DFT results

HfTi2N2 (Cmmm, No. 65) | r2SCAN meta-GGA | calculated band-gap energy 0.00 eV
InAlSe3 (R3m) | r2SCAN meta-GGA | ΔHf -0.83 eV per atom
Na3TlF6 (P-3c1, No. 165) | r2SCAN meta-GGA | ΔHf -2.60 eV per atom
Ti6IrSb (Pm-3) | r2SCAN meta-GGA | calculated density 7.55 g cm⁻³ | E_hull (compound itself excluded from the hull) 16 meV/atom | E_coh 5.23 eV per atom | N(EF) 1.18 per eV per atom
CaFe2P2 (I4/mmm, No. 139) | r2SCAN meta-GGA | magnetic moment per atom 0.00 μ_B/atom
LiGa2SbO6 (R3) | r2SCAN meta-GGA | calculated band-gap energy 3.23 eV
Ti3MoC4 (Pm-3m, No. 221) | r2SCAN meta-GGA | average volume per atom 10.1 Å³/atom
WOCl4 (I4) | HSE06 with spin-orbit coupling | Eg^dir − Eg (HSE06+SOC) 0.04 eV | valley splitting energy at the top of the valence band with the HSE06 hybrid functional 16 meV
RbSeO2F (P2_12_12_1, No. 19) | r2SCAN meta-GGA | magnetic moment per atom 0.00 μ_B/atom
La2ThAl (Cmcm, No. 63) | r2SCAN meta-GGA | calculated density 7.41 g cm⁻³ | E_hull (compound itself excluded from the hull) 79 meV/atom | E_coh 4.52 eV per atom | N(EF) 1.06 per eV per atom
Ca(SCN)2 (C2/c, No. 15) | HSE06 hybrid DFT | calculated direct band gap 4.76 eV
RbInP2S6 (P312, No. 149) | HSE06 hybrid DFT | ΔHf -0.66 eV per atom
KBaScF6 (F-43m, No. 216) | r2SCAN meta-GGA | magnetic moment per atom 0.00 μ_B/atom
Na6CdCl8 (Fm-3m) | r2SCAN meta-GGA | clamped-ion dielectric permittivity ε(∞) 2.51 | wavenumber of the lowest optical phonon at the Γ point 72 cm-1 | maximum phonon frequency ω_max at Γ (with NAC) 254 cm-1
CsNi2Se3 (R-3m, No. 166) | HSE06 hybrid DFT | calculated band-gap energy 1.01 eV
Ta4NiC (P4/mcc, No. 124) | DFT-LDA | calculated density 16.14 g cm⁻³ | N(EF) 0.64 per eV per atom
RaZrS3 (Pm-3m, No. 221) | r2SCAN+rVV10 | lowest optic-mode frequency ω_opt,min 62 cm-1 | maximum phonon frequency ω_max at Γ (with NAC) 420 cm-1
NH4BiI4 (C2) | the Bethe-Salpeter equation (on r2SCAN's bands) | BSE binding energy of the lowest singlet exciton 0.329 eV
Li2BC (P-6m2, No. 187) | r2SCAN+rVV10 | magnetic moment per atom 0.00 μ_B/atom
Hf3GeO8 (P2, No. 3) | r2SCAN meta-GGA | electronic contribution to the dielectric constant from r2SCAN 4.41
Ba2CaBr6 (P-62m) | HSE06 hybrid DFT | calculated band-gap energy 4.51 eV
ScRh3B2 (P6/mmm, No. 191) | r2SCAN meta-GGA | ω_max(Γ) without LO-TO splitting 637 cm-1 | lowest optic-mode frequency ω_opt,min -26 cm-1
TmAg2SbS4 (P2) | r2SCAN meta-GGA | calculated density 5.97 g cm⁻³ | E_hull (compound itself excluded from the hull) 43 meV/atom
Ru2BeO (P3m1) | r2SCAN meta-GGA | ΔHf -1.35 eV per atom
SrPd2Ga2 (I4/mmm, No. 139), wavelength: 633, thickness: 10 | DFT (PBEsol) | mean absorption cross section per unit volume of a small sphere in water at wavelengths from 400 to 700 nm 34.4 μm² per μm³ | mean absorption cross section per unit volume of a small sphere in water at wavelengths from 700 to 1350 nm 4.3 μm² per μm³ | mean interband contribution to Im ε between 800 and 2500 nm 29.1
TlAuBr4 (C2/c, No. 15) | r2SCAN+rVV10 | average volume per atom 31.0 Å³/atom
anti-rutile Ti2N | isotropic Eliashberg theory in PBEsol | Tc (isotropic Migdal–Eliashberg) 0.0 K
NaAuF4 (P4/mbm, No. 127) | r2SCAN meta-GGA | average volume per atom 14.0 Å³/atom [measured: NaAuF4 (I4/mcm): volume = 13.90 Å³/atom (diffraction)]
AgTe3I (R3, No. 146) | a learned potential, which relaxed it where DFT didn't | MLIP equilibrium volume V0 41.26 Å³/atom | formation energy from geometry optimization with a machine learning interatomic potential alone 0.065 eV per atom | MLIP hull distance at the MLIP-optimized geometry 192 meV/atom
clinopyroxene CaZnGe2O6 (C2/c) | r2SCAN meta-GGA | calculated density 4.82 g cm⁻³ | E_hull (compound itself excluded from the hull) 10 meV/atom | E_coh 4.99 eV per atom
InGaPS (P-3m1) | r2SCAN+rVV10, averaged at 300 K | average effective mass of holes 0.41 mₑ
Zr2PCl2 (R-3m, No. 166) | DFT-LDA | average volume per atom 20.3 Å³/atom